Computed values

tetragonal molybdenum digermanide, (100) face, 8.2 Å slab | DFT (r2SCAN) | vacuum work function: 4.73 eV
TaNb₄VN₆ in R3, No. 146, iron substituting for vanadium, 1/4 substitution | hybrid DFT (HSE06) | electronic density of states near the Fermi level (within about 0.4 eV): 0.137 states/eV per atom | spin polarization near the Fermi level: 1.08 % | net spin magnetization integrated over the cell: 2.852 μ_B | maximum atom-resolved spin moment: 3.383 μ_B
potassium hexabromoosmate in C2/m, No. 12, (110) face, 17.6 Å slab | hybrid DFT (HSE06) | electron affinity (EA): 4.80 eV
CaPd₆Cu₆ in C2/m, No. 12 | HISS | electronic density of states near the Fermi level (within about 0.4 eV): 0.190 states/eV per atom
Mn₃Au₄ in I4/mmm, No. 139 | DFT (r2SCAN) (remark: not the ground state; without LO-TO splitting) | maximum zone-center phonon frequency (no LO-TO splitting): 211 cm^-1
Al₃B₃N₃SbP₂ in P31m, No. 157 | vdW-DF3-opt2 | hole effective mass mh* harmonically averaged over directions: 0.443 m0 | formation energy referenced to the P3m1 phases of AlBNP and AlBNSb: -3.164 meV atom⁻¹
ZrGa2Al in I-4m2, (100) surface, 5.8 Å film | hybrid DFT (HSE06) | calculated band gap: 0.00 eV
SrPtIn in P31m, Sn substituting for In, 1 in 9 | PET-MAD-S 1.6 (machine-learned potential) | energy of substitution: -0.09 eV
AuAgSb in F4̄3m, No. 216, (110) face, 13.6 Å slab | hybrid DFT (HSE06) | vacuum work function: 4.85 eV
YLu₂Sc₃Pd₆ in Immm, No. 71 | optB88-vdW (remark: doubtful: it includes the strain energy of another functional's geometry) | formation enthalpy: -0.96 eV/atom
Ag₄Al₃ in Cm, No. 8 | BLYP | electronic density of states near the Fermi level (within about 0.4 eV): 0.294 states/eV per atom
Y₃GeTe₂ in P3̄m1, No. 164, (101̄0) face, 11.0 Å slab | DFT (LDA) | electronic density of states near the Fermi level (within about 0.2 eV): 0.421 states/eV per atom
TiCo2Si in Fm-3m | DFT (r2SCAN) | electronic density of states near the Fermi level (within about 0.2 eV): 0.215 states/eV per atom | ⟨vF⟩: 4.241 10⁵ m/s | spin polarization near the Fermi level: 100 % | maximum atom-resolved spin moment: 1.163 μ_B
Ba₂Sr₂Zn in I4/mmm, No. 139 | r2SCAN+D3(BJ) | formation enthalpy: -0.07 eV/atom
Hf₂TiVTa₄Ge₄ in Amm2, No. 38 | DFT (r2SCAN) | V/N: 17.5 A^3/atom
Ca3La3Pd4 in C2, Pt substituting for Pd (site 1 of 3), 1 in 12 | AM05 | electronic density of states near the Fermi level (within about 0.4 eV): 0.750 states/eV per atom
Hf₃TaSe₄Te₄ in Cm, No. 8 | MS1 | electronic density of states near the Fermi level (within about 0.4 eV): 0.339 states/eV per atom
In2GaAsSb2 in I-4m2 | hybrid DFT (HSE06) | calculated highest occupied to lowest unoccupied eigenvalue gap: 0.141 eV
Ta₃TiMo₂Pt₂ in I4mm, No. 107 | DFT (PBEsol) | V/N: 16.1 A^3/atom
Fr2CuF5 in P4/mmm, neutral F vacancy (5-fold site), 32-atom cell | DFT (r2SCAN) | electronic density of states near the Fermi level (within about 0.4 eV): 0.078 states/eV per atom | maximum atom-resolved spin moment: 1.174 μ_B
Zn₄Sn₄PNAs₆ in P1, No. 1 | PET-OMat-S (machine-learned potential) | Voigt–Reuss–Hill shear modulus: 31.44 GPa | Hill Young's modulus EH: 79.91 GPa | largest normal-mode wavenumber at the simulation cell's Brillouin-zone center: 453.3 cm^-1 | formation energy referenced to the C2 phases of Zn₂Sn₂PAs₃ and Zn₂Sn₂NAs₃: 12.70 meV atom⁻¹ | Voigt-Reuss-Hill Poisson ratio ν_VRH: 0.271 | longitudinal acoustic velocity (polycrystalline average): 4.333 km s⁻¹
MnRh2Sb in I4/mmm, (100) surface, 8.2 Å film | hybrid DFT (HSE06) | calculated band gap: 0.00 eV
Zr₃GeO₈ in I4̄2m, No. 121, tungsten substituting for germanium, 1/4 substitution | hybrid DFT (HSE06) | calculated largest energy gap near the Fermi level: 2.821 eV | calculated highest occupied to lowest unoccupied eigenvalue gap: 2.316 eV | net spin magnetization integrated over the cell: 2 μ_B | maximum atom-resolved spin moment: 1.024 μ_B
WMoTe₄ in Cmm2, No. 35, free-standing 2D crystal, 1 layer thick | MS1 | hole effective mass mh* harmonically averaged over directions: 0.478 m0
zinc cyanamide in C2, No. 5, arsenic substituting for nitrogen, 1/16 substitution | hybrid DFT (HSE06) | lattice parameter a: 9.183 Å | unit-cell parameter c: 5.364 Å | mean distance between the dopant and the closest atom: 1.802 Å | change in average atomic volume: 5.127 %
C-type yttria, tin substituting for yttrium (site 1 of 2), 1/16 substitution | TASK | net spin magnetization integrated over the cell: 1 μ_B | maximum atom-resolved spin moment: 0.374 μ_B
Mg₂ScPd₃ in P4/mmm, No. 123, neutral palladium vacancy defect (next to 8 Mg and 6 Pd), 48-atom simulation cell | DFT (PBEsol) | electronic density of states near the Fermi level (within about 0.4 eV): 0.432 states/eV per atom
CaIrInGa2Al in Pmma | hybrid DFT (HSE06) | electronic density of states near the Fermi level (within about 0.4 eV): 0.229 states/eV per atom
α-iron disilicide, (110) face, 9.5 Å slab | DFT (PBEsol) | vacuum work function: 4.95 eV; vs expt.: FeSi2 (Cmce): work function 4.7 eV (film, ultraviolet photoelectron spectroscopy)
LiMgPdSn in F4̄3m, No. 216 | DFT (LDA) | electronic density of states near the Fermi level (within about 0.2 eV): 0.273 states/eV per atom | ⟨vF⟩: 9.693 10⁵ m/s
Ti2Mo2N3 in I4/mmm, neutral N vacancy (next to 4 Mo and 2 Ti), 35-atom cell | DFT (PBEsol) | electronic density of states near the Fermi level (within about 0.4 eV): 0.468 states/eV per atom
In2GaTe2Se in Imm2 | DFT (r2SCAN) | lattice parameter a: 4.259 Å | b: 6.026 Å | unit-cell parameter c: 12.67 Å | density: 6.469 g/cc | mean NN distance: 2.946 Å | minimum atomic pair distance r_min: 2.880 Å